tetragonal CaZn2In (P4/mmm), using the CaAu2In cell parameters | r2SCAN | lowest optical phonon at the zone centre (negative if imaginary): 28.26 cm⁻¹
hexagonal CrGa2 (P6/mmm) | LDA | lowest optical phonon at the zone centre (negative if imaginary): 30.34 cm⁻¹
3R-WS2, +1% [11-20] uniaxial strain | rev-vdW-DF2 | lowest optical phonon at the zone centre (negative if imaginary): 289.2 cm⁻¹ | mean lattice thermal conductivity at 300 K: 115.4 W/(m K) | lattice thermal conductivity across the c axis at 300 K: 171.5 W/(m K) | mean lattice thermal conductivity at 300 K with a single isotope of each element: 155.8 W/(m K); vs experiment: unstrained WS2 (P63/mmc): thermal conductivity = 53 W/(m K) (bilayer), thermal conductivity = 124 W/(m K) (in the basal plane, 295 K)
rhombohedral SrPdBi2O6 (R3) | r2SCAN | lowest optical phonon at the zone centre (negative if imaginary): 58.99 cm⁻¹ | mean electronic relative permittivity: 6.958 | long-wavelength refractive index (mean over directions): 2.638
rhombohedral Ba2Ca3Ge (R-3m) | PET-MAD-S 1.6 (machine-learned potential) | lowest optical phonon at the zone centre (negative if imaginary): 12.31 cm⁻¹
trigonal Co2AlSi2 (P-3m1), under biaxial strain of -0.75% in the (10-10) plane | PBEsol | lowest optical phonon at the zone centre (negative if imaginary): 214.8 cm⁻¹
rhombohedral SnGe3Si2N8 (R-3m) | r2SCAN | lowest optical phonon at the zone centre (negative if imaginary): 122.9 cm⁻¹ | mean lattice thermal conductivity at 300 K: 30.42 W/(m K) | lattice thermal conductivity across the c axis at 300 K: 30.03 W/(m K) | lattice thermal conductivity along the c axis at 300 K: 31.22 W/(m K) | mean lattice thermal conductivity at 300 K with a single isotope of each element: 31.82 W/(m K)
Ti3Cu4 (I4/mmm), +0.5% uniaxial strain along [001] | EAM (force field) (remark: doubtful: it relaxed to a cell whose proportions differ from the given one's by over 8%) | lowest optical phonon at the zone centre (negative if imaginary): 97.99 cm⁻¹
trigonal ScGaN2 (P3m1), -4.5% [1-100] uniaxial strain | PBEsol | lowest optical phonon at the zone centre (negative if imaginary): 133.5 cm⁻¹
rhombohedral YAl3O6 (R3) | PBEsol | lowest optical phonon at the zone centre (negative if imaginary): 161.8 cm⁻¹ | mean electronic relative permittivity: 3.765 | long-wavelength refractive index (mean over directions): 1.940 | birefringence (extraordinary less ordinary index): -0.041
rhombohedral Cd4Zn3S7 (R3m) | PET-OMat-S (machine-learned potential) | lowest optical phonon at the zone centre (negative if imaginary): 26.73 cm⁻¹ | mean lattice thermal conductivity at 300 K: 6.686 W/(m K) | lattice thermal conductivity across the c axis at 300 K: 6.741 W/(m K) | lattice thermal conductivity along the c axis at 300 K: 6.576 W/(m K) | mean lattice thermal conductivity at 300 K with a single isotope of each element: 6.898 W/(m K)
monoclinic Mg2ScPd2 (C2/m), +1.6% [001] uniaxial strain, lateral dimensions fixed | PBEsol | lowest optical phonon at the zone centre (negative if imaginary): 81.30 cm⁻¹
tetragonal NbMoN (P4/nmm), +2% biaxial strain parallel to (001), zero out-of-plane strain | MACE-MPA-0 (machine-learned potential) | lowest optical phonon at the zone centre (negative if imaginary): 84.40 cm⁻¹
BaRh2GaAs (I4mm) | HSE06 | lowest optical phonon at the zone centre (negative if imaginary): 89.21 cm⁻¹
orthorhombic CaZnSi (Imma) | PET-OMAD-S (machine-learned potential) | lowest optical phonon at the zone centre (negative if imaginary): -65.55 cm⁻¹
monoclinic SrAsH (P2_1/m), under biaxial strain of -1.6% in the (010) plane | PBEsol | lowest optical phonon at the zone centre (negative if imaginary): 60.96 cm⁻¹
monoclinic Ra2MgCaSe4 (P2/m) | PBEsol | lowest optical phonon at the zone centre (negative if imaginary): 41.79 cm⁻¹ | mean electronic relative permittivity: 6.219 | long-wavelength refractive index (mean over directions): 2.494
beta-MoB (Cmcm), +2.4% biaxial strain in the (100) plane | HSE06 | lowest optical phonon at the zone centre (negative if imaginary): 187.6 cm⁻¹
Li2AcBSe3S (Cm) | r2SCAN | lowest optical phonon at the zone centre (negative if imaginary): 80.60 cm⁻¹ | mean electronic relative permittivity: 5.807 | long-wavelength refractive index (mean over directions): 2.410
tetragonal WPd3Cu2 (P4/mmm) | PBEsol | lowest optical phonon at the zone centre (negative if imaginary): 82.62 cm⁻¹ | resistivity from phonons at 300 K (in the basal plane): 13.05 μΩ cm | resistivity from phonons at 300 K (along c): 13.72 μΩ cm | electron-phonon coupling constant λ: 0.328 | electrons' mean free path at 300 K: 8.979 nm
orthorhombic Gd2MnFe2 (Immm) | PBEsol | lowest optical phonon at the zone centre (negative if imaginary): 99.74 cm⁻¹
ScAg2Si2 (I4/mmm), on the lattice of EuAg2Si2 | r2SCAN | lowest optical phonon at the zone centre (negative if imaginary): 52.24 cm⁻¹
orthorhombic In3BAs3Sb (Pmm2) | PET-MAD-S 1.6 (machine-learned potential) | lowest optical phonon at the zone centre (negative if imaginary): 40.16 cm⁻¹
monoclinic Cu2Ga2SO3 (Cm), using the Cu2In2SO3 cell parameters | SevenNet-0 (machine-learned potential) | lowest optical phonon at the zone centre (negative if imaginary): -60.11 cm⁻¹